Calculated properties

| Compound | Symmetry | System | Method | Remark | V/N [Å3/atom] | lab value |
|---|---|---|---|---|---|---|
| SnFBr | C2/m, monoclinic | - | LDA | - | 20.4 | - |
| HgZnZr₂Sc₈ | I4/mmm, tetragonal | -2% [110] uniaxial strain | HSE12s | - | 23.4 | - |
| AgYMg₂ | F4̄3m, cubic | - | HSE | - | 22.5 | - |
| half-Heusler PtDySb | - | - | GGA-PBEsol | - | 23.3 | - |
| ZnGePAs | R3m, rhombohedral | - | N12 | - | 21.1 | - |
| InS | Pnnm, orthorhombic | -1.5% (010) biaxial strain | GGA-PBEsol | doubtful: it relaxed to a cell whose proportions differ from the given one's by over 8% | 22.6 | unstrained InS (Pnnm): volume 23.29 Å³/atom (diffraction) |
| ThCr2Si2-type Ir₂GdSi₂ | - | - | GGA-PBEsol | - | 16.3 | - |
| ZnSrBaGe | R3m, rhombohedral | - | PET-OMat-S (machine-learned potential) | - | 35.8 | - |
| ZnNaRbSe₂ | I4̄m2, tetragonal | - | GGA-PBEsol | - | 26.2 | - |
| ZnCdRb₂F₆ | Fm3̄m, cubic | - | BEEF-vdW | - | 16.9 | - |
| RuFeCaBa₃O₉ | P3m1, trigonal | - | MACE-MPA-0 (machine-learned potential) | - | 14.6 | - |
| D022 InPd₃ | - | - | r²SCAN | - | 16.0 | - |
| Fe₂Mn₄GeSi | P4̄m2, tetragonal | at 4 GPa | HSE | doubtful: it relaxed to a cell whose proportions differ from the given one's by over 8% | 13.9 | - |
| Mg2Sc6NO | Fm-3m | - | MS0 | - | 18.4 | - |
| calcite-type GaBO3 | R-3c | -0.8% uniaxial strain along [0001] | PET-MAD-S 1.6 (machine-learned potential) | - | 8.5 | unstrained GaBO3 (R-3c): volume 8.53 Å³/atom (100 K, diffraction) |
| Ag₂K₆IBr₃ | C2, monoclinic | - | HSE | - | 41.1 | - |
| AlGaK₂O₄ | P2/m, monoclinic | - | HISS+SOC | - | 11.4 | - |
| AlGa₃P₂Sb₂ | R3m, rhombohedral | +2.4% [112̄0] uniaxial strain | LDA | - | 24.0 | - |
| NaK₂OI | P4/mmm, tetragonal | - | GGA-PBEsol | - | 26.5 | - |
| MoO₃ | P4̄2₁m, tetragonal | - | PBE0 | - | 14.1 | MoO3 (Pnma): volume 12.68 Å³/atom (diffraction) |
| δ′-NbN | P6₃/mmc, hexagonal | +1.5% [11̄00] uniaxial strain | GGA-PBEsol | - | 10.5 | unstrained NbN (P63/mmc): volume 10.55 Å³/atom (diffraction) |
| VGe | Cm, monoclinic | at 3 GPa | SevenNet-0 (machine-learned potential) | - | 15.3 | - |
| Pd2Cl5F3 | Cm | -3.6% biaxial strain in the (001) plane | GGA-PBEsol | - | 18.1 | - |
| ZnCaSi | P6₃/mmc, hexagonal | - | HSE | - | 21.4 | - |
| SnCaSe₂ | C2/m, monoclinic | - | PET-MAD-S 1.6 (machine-learned potential) | - | 26.8 | - |
| InAgAuPd | Pmmm, orthorhombic | - | PET-OMat-S (machine-learned potential) | - | 17.9 | - |
| ordered Sn₀.₁₂₅Si₀.₈₇₅ | P4̄m2, tetragonal | +0.5% (001) biaxial strain | rVV10 | - | 22.5 | - |
| Al₄CO₄ | Cmc2₁, orthorhombic | +0.5% (001) biaxial strain | MS-PBEl | - | 12.7 | unstrained Al4CO4 (Cmc21): volume 12.46 Å³/atom (diffraction) |
| ZnBaSrN₂ | I4mm, tetragonal | - | HSE | - | 20.9 | - |
| InPS2Se2 | C2 | - | WC | - | 25.4 | - |
| LuBi3O4Br4 | I4mm | - | SevenNet-l3i5+D3(BJ) (machine-learned potential) | - | 20.4 | - |
| Ge₃Sn₆C | R3m, rhombohedral | - | PET-OMAD-S (machine-learned potential) | - | 27.0 | - |